crystal	space group	system	experiment	functional	remark	result
zirconium tin nitride (Zr3SnN)	Cmcm	(010) surface plane	-	r²SCAN	-	surface formation energy 1.70 J/m2
Mg8Al intermetallic	C2/m	-	-	r2SCAN+rVV10	-	magnetization M 0.00 Bohr magnetons per atom
hafnium nickel silicide (HfNi3Si2)	C2/m	(11-3) surface plane	-	r²SCAN	-	r2SCAN E_ads(H2O, molecular) -1.15 eV
HgAu2SnSe3S	Cm	-	-	HSE06	-	computed minimum vertical gap between the valence and conduction bands 1.04 eV
Sc4Co3Pt intermetallic	Pmmm	(001) surface plane	-	r²SCAN	-	oxygen adsorption energy calculated with the r²SCAN functional -2.539 eV
MgB7	Imma	(011) surface	-	r²SCAN	-	surface formation energy 2.78 J/m2
lanthanum aluminum silicide (La2Al3Si)	Pmm2	(012) surface plane	-	r²SCAN	-	surface formation energy 1.07 J/m2
strontium lanthanum gold sulfide (SrLaAuS3)	Cmcm	-	-	r2SCAN+rVV10	-	mass per unit volume 5.93 g/cc; energy above the lowest-energy combination of other phases 88 meV atom⁻¹; atomization energy per atom 5.04 eV per atom
Mn2Ga5	P4/mbm	-	-	r²SCAN	-	enthalpy of formation -0.15 eV per atom
S5Sb2Te	Cmcm	scheme: MBD-FI, parts: layers	-	HSE06+MBD-FI (on r2SCAN+rVV10's structures, with its gain from restacking)	-	E_exf (HSE06+MBD-FI) 20.6 meV Å⁻²
NiNb3Se6	P6322	-	-	r²SCAN	-	mass per unit volume 6.77 g/cc; energy above the lowest-energy combination of other phases 6 meV atom⁻¹; atomization energy per atom 4.83 eV per atom; DOS(EF) 0.34 per eV per atom
Li8Au intermetallic	I4/mmm	-	-	r²SCAN	-	elastic shear modulus 8 GPa; elastic modulus (E) 21 GPa
ScMg5 intermetallic	P-62m	-	-	r²SCAN	-	mean atomic volume 22.9 Å3/atom
B2 CoGa	-	nonmagnetic calculation	CoGa (Pm-3m): volume 11.98 Å³/atom (diffraction)	r²SCAN	-	mean atomic volume 11.5 Å3/atom
lithium rhenium bromide (Li2ReBr6)	P-31m	-	-	r2SCAN+rVV10	-	max. atomic moment 1.97 μB; saturation magnetization 0.00 T; energy by which FM order is favored over the best competing order -14 meV per magnetic atom
Y3U2O10	C2/m	-	-	r²SCAN	-	elastic shear modulus 77 GPa; elastic modulus (E) 205 GPa
Ag2CdGeS4	Pna21	(310) surface plane	-	r²SCAN	perhaps lowered by a distortion	surface formation energy 0.33 J/m2
Fe2CoGa	F-43m	(331) surface	-	r²SCAN	-	surface formation energy 2.12 J/m2
Lu3Th	P63/mmc	-	-	r²SCAN	the magnetic order is undecided	max. atomic moment 0.21 μB; saturation magnetization 0.09 T; absolute DOS spin polarization at EF 8 %
yttrium scandium antimonide (YSc2Sb)	Cmcm	-	-	r2SCAN+rVV10	-	bulk modulus K 71 GPa
ScMoO4	P-1	neutral O vacancy	-	r2SCAN with the RPA's correction	-	RPA-corrected oxygen vacancy formation energy 5.29 eV
As2SSe2	C2/m	-	-	r2SCAN+rVV10	-	magnetization M 0.00 Bohr magnetons per atom
CaSi2O5	P-1	-	CaSi2O5 (titanite structure, A2/a, C2/c): bulk modulus 178.2 GPa (isothermal, high-pressure phase, K' fixed at 4, high-pressure X-ray diffraction)	r2SCAN+rVV10	-	bulk modulus K 138 GPa
Mn2Fe3Ga3 intermetallic	Cm	neutral Mn vacancy (V_Mn), Mn-rich chemical potentials	-	r²SCAN	-	formation energy 1.01 eV